orthorhombic Si2CGe (space group Fmm2, #42) (-0.8% uniaxial deformation along [001]) was studied in HSE (remark: without LO-TO splitting), where its maximum zone-center phonon frequency (no LO-TO splitting) equals 719 cm-1.
Within GGA-PBEsol, tetragonal V3TiRh2 (space group P4mm, #99) (remark: without LO-TO splitting) is found to have a maximum zone-center phonon frequency (no LO-TO splitting) of 324 cm-1.
Within PET-OMAD-S (machine-learned potential), cubic MgHfIrIn (space group F-43m, #216) (remark: without LO-TO splitting) is found to have a maximum zone-center phonon frequency (no LO-TO splitting) of 285 cm-1.
SnC (space group P3m1) (+2.4% biaxial strain in the (0001) plane, other dimensions held) was studied in r²SCAN (remark: without LO-TO splitting), where its maximum zone-center phonon frequency (no LO-TO splitting) equals 636 cm-1.
Within r²SCAN, tetragonal HfNb3Zn4 (space group I4/mmm, #139) (remark: without LO-TO splitting) is found to have a maximum zone-center phonon frequency (no LO-TO splitting) of 251 cm-1.
tetragonal Mg2Rh4GaSi (space group P4/mmm, #123) was studied in MACE-MPA-0 (machine-learned potential) (remark: without LO-TO splitting), where its maximum zone-center phonon frequency (no LO-TO splitting) equals 338 cm-1.
orthorhombic BiN2F5 (space group Immm, #71) (sheared by +1.2% between the [010] and [100] axes) was studied in LDA (remark: doubtful: it relaxed to a cell whose proportions differ from the given one's by over 8%; without LO-TO splitting), where its maximum zone-center phonon frequency (no LO-TO splitting) equals 2304 cm-1.
rhombohedral CdZn4Se5 (space group R3m, #160) was studied in HSE (remark: without LO-TO splitting), where its maximum zone-center phonon frequency (no LO-TO splitting) equals 240 cm-1.
Within r²SCAN, Al3P2As (space group Imm2) (-0.8% biaxial strain in the (001) plane) (remark: without LO-TO splitting) is found to have a maximum zone-center phonon frequency (no LO-TO splitting) of 442 cm-1.
Within HSE, hexagonal Hf2SiO (space group P6_3/mmc, #194) ((0001) biaxial strain, ε_∥ = +1.5%, ε_⊥ = 0) (remark: without LO-TO splitting) is found to have a maximum zone-center phonon frequency (no LO-TO splitting) of 438 cm-1.
Within vdW-DF3-opt2, tetragonal TaVPd2Al2 (space group P-4m2, #115) (remark: without LO-TO splitting) is found to have a maximum zone-center phonon frequency (no LO-TO splitting) of 320 cm-1.
Within r²SCAN, monoclinic Gd2Si2O7 (space group C2/m, #12) (at p = 20 GPa) (remark: without LO-TO splitting) is found to have a maximum zone-center phonon frequency (no LO-TO splitting) of 1064 cm-1.
Within PET-OMAD-S (machine-learned potential), orthorhombic Pd5Ag3 (space group Cmmm, #65) (remark: without LO-TO splitting) is found to have a maximum zone-center phonon frequency (no LO-TO splitting) of 211 cm-1.
BaCaNi (space group P21/m) (+2% uniaxial strain along [100], other dimensions held) was studied in r²SCAN (remark: without LO-TO splitting), where its maximum zone-center phonon frequency (no LO-TO splitting) equals 178 cm-1.
Within HSE, triclinic GePb2Si2C4Sn (space group P1, #1) (+1% uniaxial deformation along [001]) (remark: without LO-TO splitting) is found to have a maximum zone-center phonon frequency (no LO-TO splitting) of 738 cm-1.
Within HSE, tetragonal Hf2CO (space group P4/mmm, #123) (remark: without LO-TO splitting) is found to have a maximum zone-center phonon frequency (no LO-TO splitting) of 560 cm-1.
Within PET-OMat-S (machine-learned potential), cubic RbLiHgTe (space group F-43m, #216) (remark: without LO-TO splitting) is found to have a maximum zone-center phonon frequency (no LO-TO splitting) of 109 cm-1.
rhombohedral Ga7P5Sb2 (space group R3m, #160) was studied in r²SCAN (remark: without LO-TO splitting), where its maximum zone-center phonon frequency (no LO-TO splitting) equals 380 cm-1.
Within r²SCAN, trigonal GaAl3N2P2 (space group P3m1, #156) (remark: without LO-TO splitting) is found to have a maximum zone-center phonon frequency (no LO-TO splitting) of 717 cm-1.
Within r²SCAN, orthorhombic V5Pd (space group Cmmm, #65) (-2.25% [001] uniaxial strain, lateral dimensions fixed) (remark: without LO-TO splitting) is found to have a maximum zone-center phonon frequency (no LO-TO splitting) of 302 cm-1.
CaMg2CdO4 (space group Cmmm) was studied in GGA-PBEsol (remark: without LO-TO splitting), where its maximum zone-center phonon frequency (no LO-TO splitting) equals 564 cm-1.
monoclinic Cu2NiSiO4 (space group P2/m, #10) was studied in GGA-PBEsol (remark: without LO-TO splitting), where its maximum zone-center phonon frequency (no LO-TO splitting) equals 770 cm-1.
Within GGA-PBEsol, InMoO4F (space group C2/m) (-3% uniaxial strain along [001]) (remark: without LO-TO splitting) is found to have a maximum zone-center phonon frequency (no LO-TO splitting) of 978 cm-1.
zinc-blende GaN (space group F-43m) (+2.4% biaxial strain in the (110) plane) was studied in r²SCAN (remark: without LO-TO splitting), where its maximum zone-center phonon frequency (no LO-TO splitting) equals 529 cm-1. In experiments on unstrained GaN (F-43m), the highest zone-centre phonon is 552 cm⁻¹.
Within r²SCAN, monoclinic ScB3N4 (space group Pm, #6) (remark: without LO-TO splitting) is found to have a maximum zone-center phonon frequency (no LO-TO splitting) of 1202 cm-1.
cubic TiRu3 (space group Pm-3m, #221) was studied in PET-OMat-S (machine-learned potential) (remark: without LO-TO splitting), where its maximum zone-center phonon frequency (no LO-TO splitting) equals 223 cm-1.
L12 TaRh3 (space group Pm-3m, #221) (+2.4% uniaxial deformation along [001]) was studied in LDA (remark: without LO-TO splitting), where its maximum zone-center phonon frequency (no LO-TO splitting) equals 229 cm-1.
Within GGA-PBEsol, hexagonal W4C2SiGe (space group P-6m2, #187) (remark: without LO-TO splitting) is found to have a maximum zone-center phonon frequency (no LO-TO splitting) of 637 cm-1.
Within r²SCAN, tetragonal MgAu2Sn (space group P4/mmm, #123) (remark: without LO-TO splitting) is found to have a maximum zone-center phonon frequency (no LO-TO splitting) of 201 cm-1.
Ca2AsP7 (space group P1) was studied in PET-OMAD-S (machine-learned potential) (remark: without LO-TO splitting), where its maximum zone-center phonon frequency (no LO-TO splitting) equals 459 cm-1.
Within r²SCAN, rhombohedral Ca2AuO2Br (space group R-3m, #166) (remark: without LO-TO splitting) is found to have a maximum zone-center phonon frequency (no LO-TO splitting) of 603 cm-1.
trigonal BaCo2F6 (space group P-31m, #162) (+2.4% [11-20] uniaxial strain, lateral dimensions fixed) was studied in r²SCAN (remark: without LO-TO splitting), where its maximum zone-center phonon frequency (no LO-TO splitting) equals 437 cm-1.